HSE06+D3 predicts that PF3 (R3m) has a calculated E_gap of 7.47 eV.

DD-r²SCANH with spin-orbit coupling gives TlAlSe3 (Cc) a calculated E_gap of 1.52 eV.

HSE06 gives NaAg3In4S8 (R-3m) a calculated E_gap of 0.86 eV.

r²SCAN+rVV10 predicts that ZnBe3Se4 (Pmn21) has a calculated E_gap of 3.33 eV.

HSE06 gives Y3Al3V2O12 (Ia-3d) a calculated E_gap of 3.19 eV.

r²SCAN predicts that Sr2PdO3 (Pmma) (without spin polarization) has a calculated E_gap of 0.60 eV.

Experimentally, Th3As4 (I-43d) has a band gap of 0.43 eV (experimental value quoted from the Gmelin handbook). HSE06 gives Th3P4-type Th3As4 a calculated E_gap of 0.59 eV.

HSE06 predicts that Na2InAlSn4 (P21) has a calculated E_gap of 0.60 eV.

Measurements on Sr3BiN (Pm-3m) find a band gap of 0.89 eV (powder, diffuse reflectance). HSE06 predicts that Sr3BiN (P63/mmc) has a calculated E_gap of 1.08 eV.

r²SCAN gives RbNaMgSb (P4/nmm) a calculated E_gap of 0.00 eV.

r²SCAN predicts that CaZrSb (P4/nmm) has a calculated E_gap of 0.00 eV.

HSE06 predicts that LaCdPO (P4/nmm) has a calculated E_gap of 2.19 eV.

Experimentally, RuTe2 (phase not stated) has a band gap of 0.25 eV. HSE06 predicts that marcasite-type RuTe2 (Pnnm) has a calculated E_gap of 1.08 eV.

HSE06 gives CuHgZnAlS4 (I-4) a calculated E_gap of 2.15 eV.

r²SCAN gives Si13As9 (P2/m) a calculated E_gap of 1.18 eV.

r²SCAN predicts that La3Cu9Zn2 (Immm) has a calculated E_gap of 0.00 eV.

HSE06 gives PbDyBi3Si3O13 (P63) (remark: 4f levels left out) a calculated E_gap of 5.02 eV.

DD-RSH-CAM with spin-orbit coupling predicts that Be3TeSe2 (P31) has a calculated E_gap of 3.11 eV.

HSE06 predicts that MgBe3Se4 (P-4m2) has a calculated E_gap of 3.49 eV.

r²SCAN gives Na5Al(PO4)2F2 (P-3) a calculated E_gap of 5.56 eV.

PBEsol gives KTlSc4Te8 (C2/m) a calculated E_gap of 0.00 eV.

HSE06 gives CdZnO2 (I-42d) a calculated E_gap of 1.48 eV.

HSE06 predicts that Tl4HgNb2O8 (C2/m) has a calculated E_gap of 3.18 eV.

G0W0 with spin-orbit coupling gives Mg2InSbTe2 (P63mc) a calculated E_gap of 1.38 eV.

HSE06 gives KCu2VTe4 (Ama2) a calculated E_gap of 1.05 eV.

HSE06 gives SrV2O6 (Pnma) a calculated E_gap of 4.33 eV.

HSE06 gives TiP2O7 (P21/c) a calculated E_gap of 4.78 eV.

HSE06+D3 gives WMo3Se8 (P63/mmc) a calculated E_gap of 1.15 eV.

HSE06 predicts that BaNiO3 (P63cm) has a calculated E_gap of 3.27 eV.

G0W0 with spin-orbit coupling predicts that MgZn2N2 (P-3m1) has a calculated E_gap of 1.54 eV.

HSE06 gives CuAgAsP3 (P21/c) a calculated E_gap of 1.01 eV.

HSE06 predicts that Ba4YBi2TaO12 (P2/m) has a calculated E_gap of 1.73 eV.